{"formula": "iridium tungsten telluride Ir2WTe6", "sg": "R3m", "xc": "r²SCAN+rVV10", "V/N [Å^3/atom]": 25.1}
{"formula": "B2O3", "sg": "Cmcm", "case": "no spin", "xc": "r²SCAN+rVV10", "V/N [Å^3/atom]": 9.5, "experimental value": "B2O3 (P3121): volume = 9.05 Å³/atom (diffraction)"}
{"formula": "VAu4", "sg": "I4/m", "xc": "r2SCAN meta-GGA", "V/N [Å^3/atom]": 17.0}
{"formula": "CoF2", "sg": "Pbcn", "xc": "r²SCAN+U", "V/N [Å^3/atom]": 11.6, "experimental value": "CoF2 (P42/mnm): volume = 11.68 Å³/atom (diffraction)"}